| formula | symmetry | case | experimental value | method | remark | result |
|---|---|---|---|---|---|---|
| MoPtSe3Te | #8 | - | - | HSE06+D3(BJ) | - | DOS near E_F (about ±0.2 eV) 0.401 states/eV per atom |
| InIr7 | #225 | same cell size and shape as Pt7In | - | PBEsol | - | speed of sound (longitudinal, polycrystalline) 4.744 km s⁻¹; polycrystalline transverse sound velocity 2.714 km s⁻¹; Debye temperature from elastic wave velocities 360.4 K |
| Ag4Se8Sn3 | #166 | - | - | r2SCAN | - | lattice parameter a 7.954 Å; unit-cell edge length c 20.51 Å; theoretical density 6.293 g/cm³; mean nearest-neighbor separation 2.678 Å; shortest Sn–neighbor distance in the first coordination shell 2.733 Å; longest Sn–neighbour distance in the first coordination sphere 2.770 Å |
| Al6AsNP4 | #156 | - | - | rSCAN | - | volume 19.1 A^3/atom |
| C3H5N9 | #2 | under biaxial strain of -1% in the (001) plane | - | PET-OMat-S+D3(BJ) (machine-learned potential) | - | strain energy 0.341 meV/atom; avg. in-plane stress (+ = tension) -0.502 GPa |
| Ag2MgSe4Te | #74 | under biaxial strain of -0.5% in the (010) plane | - | r2SCAN | - | volume 22.3 A^3/atom |
| La6Pb2Sn | #38 | same cell size and shape as La6GePb2 | - | LAK | - | DOS near E_F (about ±0.2 eV) 0.855 states/eV per atom |
| TiFe4Ir | F-43m | spins parallel | - | TM | - | DOS near E_F (about ±0.2 eV) 1.077 states/eV per atom; spin polarization near the Fermi level -32.86 %; largest atomic spin magnetic moment 1.935 Bohr magnetons |
| C28H16S2 | #14 | external pressure of 4.5 GPa | C28H16S2 (P21/c) at ambient pressure: volume 10.14 Å³/atom (113 K, diffraction) | PET-OMAD-S+D3(BJ) (machine-learned potential) | - | volume 8.0 A^3/atom |
| Co4Cu3Ni5 | #25 | - | - | PBEsol | - | calculated VBM–CBM gap 0.00 eV |
| GeS2Sc2Te2 | #25 | - | - | PET-OMat-S (machine-learned potential) | without LO-TO splitting | highest Γ-point phonon frequency 346 1/cm |
| KSe2Ti | #15 | same cell size and shape as RbTiSe2 | - | PBEsol | doubtful: the gap is so narrow that the bands may be inverted | CBM effective mass 1.65 m_e |
| Al4AsB2N5 | #156 | - | - | r2SCAN+rVV10 | - | DOS near E_F (about ±0.4 eV) 0.073 states/eV per atom |
| C2GeSnV2 | #119 | - | - | PBEsol | - | total magnetic moment per atom 0.53 Bohr magnetons per atom |
| CuNi2Sn | #38 | - | CuNi2Sn (Fm-3m): volume 13.05 Å³/atom (diffraction) | SevenNet-0 (machine-learned potential) | - | volume 13.3 A^3/atom |
| GaAlP2 | P63mc | - | - | r2SCAN+D3(BJ) | - | theoretical density 3.392 g/cm³; mean nearest-neighbor separation 2.334 Å; lattice parameter a 3.779 Å; unit-cell edge length c 12.56 Å; mean radius of the first coordination shell around the phosphorus site 2.342 Å |
| Al2CdCu4Te8Zn | #38 | under biaxial strain of +1% in the (001) plane | - | SevenNet-0 (machine-learned potential) | - | volume 28.7 A^3/atom |
| O5Sc2Zn2 | #164 | - | - | rev-vdW-DF2 | - | volume 11.5 A^3/atom |
| AgHg2MgTe4 | #40 | - | - | PET-MAD-S 1.6 (machine-learned potential) | - | lowest zone-center optical phonon frequency (negative if imaginary) 16.52 1/cm |
| TiMnV4Mo2 | Pmmn | -2.4% biaxial strain in the (001) plane, other dimensions held | - | PBEsol | - | DOS near E_F (about ±0.4 eV) 1.021 states/eV per atom; strain energy 23.81 meV/atom; avg. in-plane stress (+ = tension) -12.15 GPa |
| AgCo4Cu | #123 | - | - | PBEsol | - | DOS near E_F (about ±0.2 eV) 0.856 states/eV per atom; spin polarization near the Fermi level -59.25 %; largest atomic spin magnetic moment 1.586 Bohr magnetons |
| Ga3Ir3NbTa2 | #38 | - | - | TM | - | DOS near E_F (about ±0.2 eV) 0.374 states/eV per atom |
| NbW6Al | R-3m | - | - | r2SCAN | - | volume 16.0 A^3/atom |
| As2BiPSe2Te4 | #6 | - | - | r2SCAN+rVV10 | - | mean bond length between the P site and its 6 nearest neighbours 2.902 Å |